Sr10Bi4O3 (I4/mmm), neutral Bi-on-Sr antisite (site 2 of 4), 34-atom cell, from the pure elements by SevenNet-0 (machine-learned potential) → formation energy E_f 1.0 eV
MnAuZn2 (I-4m2, tetragonal), neutral gold vacancy defect (VAu), 32-atom cell by PBEsol → D(E) averaged from about 0.4 eV below to about 0.4 eV above EF 0.428 states/eV per atom, spin polarisation of the electronic states near the Fermi level -26.01 %, net magnetic moment of the simulation cell (spin only) 29.01 μB, largest atomic spin magnetic moment 3.612 μB
PdCu3N (copper palladium nitride) (Pm-3m, cubic) by LDA → D(E) averaged from about 0.4 eV below to about 0.4 eV above EF 0.130 states/eV per atom
TiMnRh2 (P4/mmm, tetragonal) by SevenNet-l3i5 (machine-learned potential) → B0 222 GPa
IrPdSi2 (010) surface (P21/m, monoclinic), 10.5 Å film by HSE06 (remark: doubtful: it includes the strain energy of another functional's geometry) → surface energy per unit area 2.0 J/m^2
2H-NbSe2 (P63/mmc) by rVV10 → length of lattice vector a 3.506 Å, lattice constant c 12.98 Å [observed: a = 3.446, c = 12.554 Å (powder X-ray diffraction)]
orthorhombic cadmium metastannate (100) surface, 11.2 Å film by r2SCAN+rVV10 → IP 6.7 eV
Cu4Bi4Hf2O8SeS3 (Amm2, orthorhombic) by SevenNet-l3i5 (machine-learned potential) → volume 15 Å^3/atom
AuAg7 (Fm-3m, cubic) by mBEEF → D(E) averaged from about 0.4 eV below to about 0.4 eV above EF 0.261 states/eV per atom
La3Ni2Si3 (110) surface (Cmcm, orthorhombic), 7.6 Å film by r2SCAN → D(E) averaged from about 0.2 eV below to about 0.2 eV above EF 0.716 states/eV per atom
GaAl2BAs4 (Pmm2, orthorhombic), neutral boron on the gallium site (BGa), 64-atom cell by mTASK → calculated widest DOS gap near the Fermi level EF 1.467 eV, calculated energy of the lowest unoccupied state relative to the highest occupied state 1.467 eV
Mg3Y2Cu (10-10) surface (P63/mmc, hexagonal), 10.2 Å film by r2SCAN+SOC → work function 3.3 eV